Computed values

With HSE, we obtain for Hf3ZrMn2GaSb2 (Amm2) (remark: not the ground state) a heat of formation of -0.37 eV per atom.
With GGA-PBEsol, we obtain for a neutral vacant Se site (site 5 of 7) in Cd4Zn4Se7Te (Pm) (32-atom cell) a calculated largest energy gap near the Fermi level of 1.111 eV and a calculated energy separation between the highest filled and lowest empty states of 1.111 eV.
With rSCAN, we obtain for the (10-10) surface of Al3AsSb2 (P63mc) (11.0 Å film) (remark: doubtful: it includes the strain energy of another functional's geometry) a surface energy per unit area of 0.55 J/m2.
With HISS, we obtain for a Mo substitutional on Ta in M'-type gadolinium tantalate (12.5% Mo) a calculated energy separation between the highest filled and lowest empty states of 3.262 eV, a net spin magnetic moment per cell of 57 μB and a maximum local spin moment of 6.939 μB.
With HSE06+D3, we obtain for RhTeBr (C2/m) an average layer-to-layer distance of 5.984 Å.
With r²SCAN, we obtain for a Mn substitutional on Ti in titanium disilicide (P3212) (1 in 9) a density of states N(E) averaged over approximately EF ± 0.4 eV of 0.363 states/eV per atom.
Calculations on V2CS (P63/mmc) with mBEEF yield a density of states N(E) averaged over approximately EF ± 0.4 eV of 0.689 states/eV per atom.
Calculations on RuPd3Si2Ge2 (Pm) with revTPSS (remark: doubtful: it includes the strain energy of another functional's geometry) yield a formation energy referenced to the Pm phases of RuPd3Ge4 and RuPd3Si4 of 23.64 meV per atom.
With PET-OMat-S+D3(BJ) (machine-learned potential), we obtain for Mg4WTe3O16 (C2) a mean atomic volume of 11.2 Å³/atom.
With PET-OMAD-S (machine-learned potential), we obtain for a Se substitutional on As in MgHgSi2As4 (I-4) (1 in 20) a substitutional energy of -0.33 eV.
Calculations on a neutral vacant Se site (site 8 of 8) in In7GaSe8 (P3m1) (48-atom cell) with r2SCAN+D3(BJ) yield a mean radial displacement of the defect's first coordination shell (positive outward) of -0.383 Å and a largest displacement of a host atom of 0.385 Å.
Calculations on the (110) surface of HfZr3CN3 (P4mm) (6.9 Å film) with r²SCAN yield a mean nearest-neighbour (NN) spacing of 2.222 Å, a separation of the film's two opposite outermost atomic planes of 4.827 Å and a shortest interatomic distance of 2.150 Å.
With r2SCAN+rVV10, we obtain for chromium thiophosphate (C2/m) a calculated band gap of 1.27 eV. In the lab, it shows an optical gap of 1.4 eV (optical absorption edge).
With r²SCAN, we obtain for the (10-10) surface of rubidium nickel tribromide (P63/mmc) (6.3 Å film) (remark: not the ground state) a surface energy per unit area of 0.12 J/m2.
With GGA-PBEsol, we obtain for Zr4Nb2Fe3Zn3 (C2/m) a density of states N(E) averaged over approximately EF ± 0.4 eV of 0.751 states/eV per atom, a spin polarization near the Fermi level of 23.70 % and a maximum local spin moment of 1.077 μB.
With r2SCAN0, we obtain for Ge8S3Te5 (Pm) (remark: doubtful) a calculated largest energy gap near the Fermi level of 0.700 eV and a calculated energy separation between the highest filled and lowest empty states of 0.700 eV.
With GGA-PBEsol, we obtain for a P substitutional on Cu in chalcopyrite copper aluminum diselenide (I-42d) (1 in 10) a calculated largest energy gap near the Fermi level of 0.818 eV and a calculated energy separation between the highest filled and lowest empty states of 0.818 eV. Experiment gives undoped CuAlSe2 (chalcopyrite, I-42d) a band gap of 2.65 eV (110 K).
Calculations on a neutral vacant Ge site (site 3 of 3) in Ge5Se6 (C2/m) (33-atom cell, Ge-rich) with r²SCAN (remark: doubtful: it includes the strain energy of another functional's geometry) yield a defect formation energy of 0.16 eV.
Calculations on the (100) surface of Pd5Cu2Sb (I4/mmm) (10.1 Å film) with HSE (remark: doubtful: it includes the strain energy of another functional's geometry) yield a surface energy per unit area of 1.33 J/m2.
Calculations on the (100) surface of MgBeSn2As4 (I-4) (8.7 Å film) with GGA-PBEsol yield a calculated minimum direct band gap of 0.604 eV.
With DFT-LDA, we obtain for a neutral Ga interstitial in Ba2GaSi3 (Fmmm) (24-atom cell, from the pure elements) (remark: doubtful: it includes the strain energy of another functional's geometry) a defect formation energy of 2.84 eV.
Calculations on a Co substitutional on Ni in IrNi3Si4 (R3) (1 in 12) with GGA-PBEsol yield a density of states N(E) averaged over approximately EF ± 0.4 eV of 0.297 states/eV per atom.
With GGA-PBEsol, we obtain for the (101) surface of tetragonal triuranium silicide (7.3 Å film) a WF of 3.43 eV.
With r²SCAN, we obtain for a neutral vacant Tl site (site 1 of 2) in Tl6SI4 (P4/mnc) (44-atom cell, from the pure elements) a defect formation energy of 1.89 eV.